- BiSrK, film with its surfaces parallel to the (10-10) planes, thickness ≈ 10 Å, As substituted for the outermost Bi: DFT-r2SCAN work function φ 3.2 eV
- AuPt3Hf4 in Pm, Au-site Hg, on 1 of 4 sublattice sites: DFT-r2SCAN density of electronic states g(E) within roughly 0.4 eV on either side of the Fermi level 0.578 states/eV per atom
- InCu2Ga in P4/mmm: DFT-PBEsol V/N 15 Å3/atom
- PtRhRu2 in P4mm, neutral Pt antisite on the Rh site, 32 atoms/cell: SG4 density of electronic states g(E) within roughly 0.4 eV on either side of the Fermi level 1.068 states/eV per atom
- GaAl4P2As3 in Cm: DFT-PBEsol ΔHf -0.5 eV per atom
- GaCuRhTa in F-43m, (110) surface, slab thickness = 10.8 Å: r²SCAN+SOC work function φ 4.7 eV
- Sn6CuAu7Pd2 in Pm: r²SCAN+D3(BJ) ΔHf -0.1 eV per atom
- Ta2Mn3Ge in R-3m, Nb substituting for Ta, 1 in 8: DFT-PBEsol density of electronic states g(E) within roughly 0.4 eV on either side of the Fermi level 0.966 states/eV per atom, spin polarization ratio near the Fermi energy 45.72 %, net spin magnetization integrated over the cell 11.83 μB, maximum local spin moment 1.125 μB
- Tl4ZrTe4 in C2/m, (110) surface, 16.2 Å film: HISS+SOC electron affinity (EA) 3.5 eV
- ZrSnS3Se in Pmn21, sheet, 1 layer: HSE06+D3 theoretical energy band gap 1.0 eV
- Ga3NiY3Si2 in P31m, neutral vacancy on the Si sublattice, 27 atoms/cell: r²SCAN+rVV10 density of electronic states g(E) within roughly 0.4 eV on either side of the Fermi level 0.400 states/eV per atom
- Ga2AlInP3Sb in Pm: DFT-PBEsol (remark: doubtful: the gap is so narrow that the bands may be inverted) orientationally averaged effective hole mass (harmonic average) 0.129 m_e
- Ga4IrFeY2 in Amm2: DFT-PBEsol (remark: not the ground state) bulk modulus K 107 GPa
- PtTa4 in I4/m: EAM (force field) bulk modulus K 189 GPa
- Mn2TiS6 in C2/m, nanosheet, 2-layer: DFT-r2SCAN ionization potential 5.9 eV
- Cu2Pt, film with its surfaces parallel to the (001) planes, thickness ≈ 11 Å, Ag substituted for the outermost Cu: DFT-r2SCAN work function φ 5.0 eV
- Hf2La2O5Se2 in I4/mmm: DFT-r2SCAN ΔHf -3.4 eV per atom
- Al6N5As in R3: DFT-r2SCAN a 5.637 Å, cell length c 15.68 Å
- KCr3O8 in P-1: PBEsol+U maximum local spin moment 2.756 μB
- Ti4Hf3N7 in R-3m, N-site H (site 4 of 4), 14.3% H substitution: rev-vdW-DF2 density of electronic states g(E) within roughly 0.4 eV on either side of the Fermi level 0.401 states/eV per atom
- BiSc2S in R-3m, Bi-site As, on 1 of 7 sublattice sites: r²SCAN+rVV10+SOC density of electronic states g(E) within roughly 0.4 eV on either side of the Fermi level 0.471 states/eV per atom
- Ni8PtCoMn2 in P2/m: AM05 density of electronic states g(E) within roughly 0.4 eV on either side of the Fermi level 1.399 states/eV per atom, spin polarization ratio near the Fermi energy -20.38 %, maximum local spin moment 3.153 μB
- Zn4AuIr2 in Cmmm: vdW-DF2 density of electronic states g(E) within roughly 0.4 eV on either side of the Fermi level 0.298 states/eV per atom
- NdRbS2 in R-3m, (11-20) surface, slab thickness = 4.1 Å: DFT-r2SCAN surface energy σ 0.5 J/m2
- SnTi3 in Cmcm: DFT-r2SCAN a 5.733 Å, b lattice parameter 10.49 Å, cell length c 4.735 Å, volumetric mass density 6.117 g/cm^3, nearest-neighbor distance averaged over all atoms 2.819 Å, average distance between Sn and its 12 nearest neighbours 2.940 Å; vs observed: a = 5.87, b = 10.37, c = 4.76 Å (93 K, powder X-ray diffraction, on the paper's own axes); SnTi3 (P63/mmc): density = 6 g/cm³
- Mn3Ge in I4/mmm: BLYP density of electronic states g(E) within roughly 0.4 eV on either side of the Fermi level 0.736 states/eV per atom, spin polarization ratio near the Fermi energy -37.33 %, maximum local spin moment 2.558 μB; vs observed: ordered moment = 1.9 μB (D0_22, for Mn, 298 K, composition Mn3.4Ge, site II)
- In3Mg2Ca3 in Immm: PET-OMat-S (machine-learned potential) bulk modulus K 33 GPa
- cesium sodium bismuth chloride (Cs2NaBiCl6) in Fm-3m, neutral vacancy on the Cl sublattice, 30 atoms/cell: DFT-r2SCAN net spin magnetization integrated over the cell 1 μB, maximum local spin moment 0.351 μB
- rhombohedral graphite (C) in R-3m, Li substituting for C, 1 in 50: DFT-r2SCAN (remark: doubtful: it includes the strain energy of another functional's geometry) ΔE_sub 6.5 eV
- La3Co2Ni4 in C2/m, Ba substituting for La (site 2 of 2), 1 in 9: DFT-HSE06 (remark: doubtful: the cell isn't fully relaxed) density of electronic states g(E) within roughly 0.4 eV on either side of the Fermi level 0.420 states/eV per atom
- CaMg5AlIn in C2/c: DFT-r2SCAN (remark: doubtful) density of electronic states g(E) within roughly 0.4 eV on either side of the Fermi level 0.315 states/eV per atom
- Ta3Ti3Si4 in C2, neutral Ti antisite on the Ta site (6-fold site), 30 atoms per supercell, pure elements as reference: SG4 (remark: doubtful: it includes the strain energy of another functional's geometry) E_form -0.3 eV